Simulation summary

compound & space group & method & cell volume per atom [A^3/atom] & measured \\
\hline
Mn5Si3 & P6_3/mcm, No. 193 & PBE & 11.5 & volume 12.44 Å³/atom (diffraction) \\